First-principles data

mullite-type Bi2Fe4O9, based on the r²SCAN + U crystal structure by PBEsol with its own U and V -> spin moment of Fe 3.89 μB; vs lab value: ordered moment = 3.52 μB (single crystal, for Fe, 15 K, single-crystal neutron diffraction)
β-potassium hexafluoroaluminate by vdW-DF3-opt2 -> volume 15.1 Å³ per atom
IrSb3 in Im-3 by DFT (LDA) -> volume 24.5 Å³ per atom; vs lab value: volume = 24.73 Å³/atom (diffraction)
Th3P4-type Nd3Te4 by vdW-DF-cx -> formation energy -1.49 eV per atom